First-principles data

Q: What does HSEsol give for La$_2$TiO$_5$ in Pnma?
A: The calculated band gap is 5.20 eV.

Task: estimate the LDA result for a (0 0 1)-oriented surface of NbPdSi in Pnma.
Answer: work function 4.50 eV

Q: What does r²SCAN give for the (011) surface of BaGeMoO6 in Fddd?
A: The surface energy is 0.44 J/m2.

Task: estimate the r²SCAN+rVV10 result for Ca$_2$Sn$_2$As$_3$P in C2.
Answer: volume 28.1 Å³/atom

Task: estimate the r²SCAN result for a (1 0 2)-oriented surface of PrNi$_2$P$_2$ in I4/mmm (treated as non-magnetic).
Answer: surface energy 1.07 J/m2

Q: What does r²SCAN, against HSE06's band edges give for a Be interstitial ($\mathrm{Be_{i}}$) in 10H-SiC in P3m1?
A: The defect's donor level, below the conduction-band bottom is 0.11 eV and the defect's deepest level, from the nearer band edge is 0.41 eV.

Q: What does HSEsol give for CaFe2O4-type SrY$_2$O$_4$?
A: The calculated least direct gap is 5.24 eV, the calculated band gap with spin-orbit coupling is 5.24 eV, the density is 5.51 g/cm³ and the energy above competing phases is -7 meV/atom.
In experiments on SrY2O4 (Pnma), the band gap is 6.1 eV (vacuum-ultraviolet reflectance) and the density is 5.28 g/cm³ (polycrystal, 298 K, 98.8% dense, geometric measurement).

Q: What does r²SCAN give for La$_5$Ta$_2$O$_{12}$ in C2/m?
A: The calculated band gap is 0.89 eV.

Q: What does r²SCAN give for a (1 1 1)-oriented surface of Ho$_2$InSe in P4/nmm?
A: The surface energy is 0.75 J/m2.

Q: What does r²SCAN give for an isolated Ni solute atom in MoGe$_2$ in Pnma?
A: The heat of solution of Ni is 1.33 eV, the heat of solution of Ni at saturation is 1.86 eV and the change of volume by one atom of Ni is -1.1 Å³.

Task: estimate the r²SCAN result for Rb$_3$AlO$_3$ in C2/m.
Answer: volume 19.4 Å³/atom

Task: estimate the HSE result for L-Mg$_2$NF.
Answer: volume 10.9 Å³/atom
Experimentally, Mg2NF (I41/amd) has a volume of 11.00 Å³/atom (diffraction).

Q: What does HSE give for LiAc$_2$TaO$_6$ in P2$_1$/c?
A: The calculated band gap is 5.71 eV.

Q: What does DD-RSH-CAM with spin-orbit coupling give for BiAuO$_2$ in Cmcm?
A: The calculated excess of the least direct gap over the band gap by DD-RSH-CAM is 0.62 eV.

Task: estimate the r²SCAN result for the (10-10) surface of Gd3CoAl3Si2 in P-62m (remark: on (10−10), next to Gd).
Answer: barrier to splitting adsorbed H2 in r2SCAN 0.27 eV, barrier to splitting gaseous H2 in r2SCAN 0.01 eV and transition-state energy for splitting H2 in r2SCAN 0.01 eV

Task: estimate the r²SCAN result for interstitial He in Nb2RuB2 in P4/mnc.
Answer: binding energy of one added He atom -5.17 eV, volume that one added He atom takes up 4.4 Å³ and change of the cell's net moment with one He atom added 0.00 μB

Task: estimate the r²SCAN result for eulytite (Bi$_4$Si$_3$O$_{12}$).
Answer: volume 14.4 Å³/atom
When Bi4Si3O12 (I-43d) is measured, the volume is 14.28 Å³/atom (diffraction).

Q: What does r²SCAN+rVV10 give for a H interstitial ($\mathrm{H_{i}}$) in Y$_2$GaAs in Cmcm?
A: The binding energy of one added H atom is 0.36 eV, the volume that one added H atom takes up is 0.2 Å³ and the change of the cell's net moment with one H atom added is 0.00 μB.

Task: estimate the G₀W₀@r²SCAN, before the exciton result for Li4P2O7 in P-1.
Answer: calculated band gap by G0W0, before the exciton 9.62 eV

Q: What does r²SCAN give for a (1 0 $\bar{1}$)-oriented surface of Eu$_2$Zn$_2$As$_3$ in C2/m?
A: The adsorption energy of whole NH3 in r2SCAN is -0.83 eV.

Task: estimate the r²SCAN result for a S interstitial ($\mathrm{S_{i}}$) in HfZr$_2$C$_2$ in C2/c.
Answer: binding energy of one added S atom 3.28 eV, volume that one added S atom takes up 10.0 Å³ and change of the cell's net moment with one S atom added 0.00 μB

Task: estimate the r²SCAN result for a (01$\bar{1}$5)-oriented surface of Cu$_3$Ir$_3$S$_8$ in R$\bar{3}$m.
Answer: surface energy 0.72 J/m2

Q: What does r²SCAN+rVV10 give for ScIn$_3$S$_6$ in R$\bar{3}$ (elements: metals)?
A: The energy of the cheapest swap of two unlike atoms is 0.15 eV.

Q: What does HSE give for Ag2CdSnSeS3 in Cm?
A: The formation energy is -0.45 eV/atom.